Calculated properties

Task: estimate the DFT (r2SCAN) result for MnSi3Th2 [No. 191].
Answer: net magnetic moment μ 0.42 μ_B/atom

Q: What does r2SCAN+rVV10 give for CaCl2 [No. 225]?
A: The net magnetic moment μ is 0.00 μ_B/atom.

Task: estimate the hybrid DFT (HSE06) result for elpasolite K2NaScF6 [Fm-3m].
Answer: computed smallest valence-to-conduction band separation at the same k-point 9.29 eV

Q: What does DFT (r2SCAN) give for P2SU3 [No. 164] (remark: the crystal is unstable)?
A: The energy release (−ΔE) for reaction with water ice is 2.86 eV per molecule.

Task: estimate the DFT (r2SCAN) result for CrF3Rb [No. 221].
Answer: formation energy per atom -2.86 eV atom⁻¹

Q: What does DFT (PBE) give for Cl2Zr [No. 160]?
A: The average volume per atom is 25.3 Å³/atom.
In experiments on it, the volume is 21.33 Å³/atom (diffraction).

Q: What does DFT (r2SCAN) give for Ti3NiB2 [Amm2]?
A: The average volume per atom is 11.5 Å³/atom.

Q: What does DFT (r2SCAN) give for O3PtRa [No. 62]?
A: The energy cost of O2 loss is 2.85 eV per molecule and the first-step weight loss due to O2 release is 2.6 %.

Q: What does DFT (r2SCAN) give for CsF4Lu [No. 20]?
A: The volumetric mass density is 6.08 g/cm3 and the cohesive energy is 5.32 eV atom⁻¹.

Task: estimate the r2SCAN+D4 result for Bi2Ge2PoTe4 [No. 160].
Answer: average volume per atom 32.0 Å³/atom

Q: What does DFT (r2SCAN) give for BaMg4CdP4 [P-3m1]?
A: The net magnetic moment μ is 0.00 μ_B/atom.

Q: What does DFT (r2SCAN) give for Cl2Cs2F4Pd [No. 139]?
A: The net magnetic moment μ is 0.00 μ_B/atom.

Q: What does DFT (r2SCAN) give for the (110) surface plane of NbTc [No. 221]?
A: The surface energy σ is 2.93 J/m².

Task: estimate the hybrid DFT (HSE06) result for In2PbSe4Zn [No. 36].
Answer: computed smallest valence-to-conduction band separation at the same k-point 1.45 eV

Q: What does hybrid DFT (HSE06) give for Mg2NbN3 [Cmc21]?
A: The computed E_gap is 3.80 eV.

Q: What does DFT (r2SCAN) give for ordered In0.5Ga0.5Te [No. 8]?
A: The formation energy per atom is -0.45 eV atom⁻¹.

Task: estimate the DFT (r2SCAN) result for ordered FeGe0.5Si0.5 [No. 4].
Answer: net magnetic moment μ 0.00 μ_B/atom
In experiments on FeGe0.5Si0.5 (alloy, P213), the saturation moment per atom is 0.1 μB (polycrystal, spontaneous moment).

Task: estimate the DFT (r2SCAN) result for Ce2MgSn2 [No. 127].
Answer: volumetric mass density 6.20 g/cm3 and cohesive energy 3.90 eV atom⁻¹

Q: What does DFT (PBE) give for EuLiP [No. 194]?
A: The average volume per atom is 20.4 Å³/atom.

Task: estimate the r2SCAN+rVV10 result for CsRaI3 [Cmcm].
Answer: volumetric mass density 4.64 g/cm3, decomposition energy ΔE_d (compound minus competing phases) 58 meV/atom and cohesive energy 3.26 eV atom⁻¹

Task: estimate the DFT (r2SCAN) result for MAX-phase CGaTi2.
Answer: average volume per atom 13.7 Å³/atom

Task: estimate the DFT (r2SCAN) result for RhIrIn2 [Fm-3m].
Answer: volumetric mass density 13.11 g/cm3, decomposition energy ΔE_d (compound minus competing phases) 21 meV/atom, cohesive energy 4.67 eV atom⁻¹ and DOS(E_F) 0.57 per eV per atom

Task: estimate the r2SCAN+U+rVV10 result for Co3Te2O10 [C2/m].
Answer: formation energy per atom -1.17 eV atom⁻¹

Q: What does DFT (r2SCAN) give for Fe6Ga2Ge4Ti [No. 191]?
A: The net magnetic moment μ is 0.00 μ_B/atom.

Task: estimate the r2SCANh result for CuN3Si2 [No. 36].
Answer: formation energy per atom -0.90 eV atom⁻¹

Task: estimate the r2SCAN+rVV10 result for PaHfS4 [C2/m].
Answer: formation energy per atom -1.76 eV atom⁻¹

Q: What does r2SCAN+U give for Au2Ni2O8Pd3 [No. 2]?
A: The formation energy per atom is -0.64 eV atom⁻¹.

Task: estimate the DFT (PBE) result for AgClCr2S3 [No. 166].
Answer: maximum on-site magnetic moment 2.76 μ_B, μ_0M 0.51 T and energy of the lowest non-ferromagnetic order relative to the ferromagnetic state 15 meV per magnetic atom

Task: estimate the DFT (r2SCAN) result for AsFe2Se3 [No. 12].
Answer: average volume per atom 16.1 Å³/atom

Task: estimate the DFT (r2SCAN) result for Co3FeP2 [No. 99].
Answer: volumetric mass density 7.42 g/cm3, decomposition energy ΔE_d (compound minus competing phases) 77 meV/atom, cohesive energy 4.64 eV atom⁻¹ and DOS(E_F) 0.18 per eV per atom

Task: estimate the DFT (r2SCAN) result for Pd2ZnP [Pmn21].
Answer: volumetric mass density 8.65 g/cm3, decomposition energy ΔE_d (compound minus competing phases) 128 meV/atom, cohesive energy 3.69 eV atom⁻¹ and DOS(E_F) 0.30 per eV per atom

Q: What does DFT (r2SCAN) give for AgCuKO4 [No. 12] (wavelength: 633, thickness: 10)?
A: The lowest plasma energy E_p over electric-field directions is 0.25 eV, the optical transmission window width above the lowest-energy plasmon is 1.54 eV, the reflectivity at 633 nm is 15 %, the LSPR quality factor −ε′/ε″ (λ = 633 nm) is 0.00, the L* colour parameter is 51 and the a* (redness/greenness) is 1.